First-principles data

According to DFT-PBEsol, rock-salt CaO (space group Fm-3m) has a mean atomic volume of 14 Å^3/atom. In the lab, it shows a volume of 13.92 Å³/atom (298 K, diffraction). At the DFT (r2SCAN) level, Ba2O6SnTi (space group Fm-3m) shows a mean atomic volume of 14 Å^3/atom. At the DFT-PBE level, BaGa8Sr (space group C2/m) (+2% [100] uniaxial strain, lateral dimensions fixed) shows a calculated energy band gap of 0.0 eV. According to DFT (r2SCAN), cubic CsO4Cl (space group F-43m) (+1% uniaxial strain along [110]) has a mean atomic volume of 20 Å^3/atom. Experimentally, unstrained CsO4Cl (F-43m) has a volume of 21.01 Å³/atom (diffraction). At the optB88-vdW level, fcc Rh shows an electronic density of states near the Fermi level (within about 0.2 eV) of 1.373 states/eV per atom, an avg. Fermi velocity vF of 5.886 10⁵ m/s, a GH of 148.8 GPa, a polycrystalline Young's modulus (Hill) of 375.0 GPa, an elastic stiffness c11 of 409.9 GPa and an elastic stiffness c12 of 185.7 GPa. Experimentally, it has a shear modulus of 150 GPa (fcc, 293 K), a Young's modulus of 379 GPa (293 K, low reliability), a C11 of 412.6 GPa (single crystal, 300 K) and a C12 of 194 GPa (fcc, 300 K). According to DFT-PBEsol, ZrCrN2 (space group P-6m2) has a formation enthalpy of -0.9 eV per atom. At the DFT-PBE level, C2SiTa (space group P3m1) shows a formation enthalpy of 0.1 eV per atom. According to SevenNet-l3i5 (machine-learned potential), P4Si2Sr3 (space group C2/c) (at the lattice parameters of Sr3Si2As4) (remark: without LO-TO splitting) has an ω_max(Γ) of 404 cm⁻¹. According to DFT-PBE, AsIn2N (space group Pmm2) has a ρ of 6.011 g cm⁻³, a mean nearest-neighbour (NN) spacing of 2.381 angstrom, a cell parameter a of 3.997 angstrom, a unit cell dimension b of 3.997 angstrom, a length of lattice vector c of 16.53 angstrom and an average N-site bond length (4 nearest neighbors) of 2.272 angstrom. According to DFT-PBE, Co2HfSi2 (space group I4/mmm) has a mean atomic volume of 13 Å^3/atom. According to MACE-MPA-0 (machine-learned potential), AgNa3O (space group Pm-3m) has a lowest ω_opt(Γ) (< 0 if imaginary) of 80.36 cm⁻¹. At the DFT-PBEsol level, a two-dimensional (2D) nanosheet of As2S3Sc2SeTe2 (at the lattice parameters of Sc2Sb2SeS3Te2) (remark: doubtful) shows a VBM depth below vacuum of 6.1 eV. According to DFT (LDA), fluorite-type PtAl2 (space group Fm-3m) has an elastic stiffness c44 of 42.64 GPa. According to DFT-PBEsol, F2HfTe (space group P4/mmm) (under biaxial strain of -1% in the (001) plane) has a mean atomic volume of 23 Å^3/atom. According to PBE+D3(BJ), Hf2ZrVSe8 (space group P-3m1) (-2% biaxial strain in the (0001) plane) has an εzz (z normal to the (0001) plane) of 1.038 %. At the DFT-PBEsol level, CoCu3Al8 (space group C2) (+1% biaxial strain in the (001) plane) shows a cell parameter a of 7.642 angstrom, a unit cell dimension b of 6.030 angstrom, a length of lattice vector c of 7.627 angstrom, a ρ of 4.511 g cm⁻³, a mean nearest-neighbour (NN) spacing of 2.453 angstrom and a shortest Al–neighbor distance in the first coordination shell of 2.452 angstrom.